First-principles data

[HSE06+D3] SnI4 (stannic iodide) [P-43m, No. 215]: calculated direct gap E_g,dir = 2.516 eV [experiment: SnI4 (Pa-3): optical gap = 2.6 eV (film, UV-vis absorption)]
[LAK] ScSbO4 [Cmmm, No. 65]: calculated direct gap E_g,dir = 2.476 eV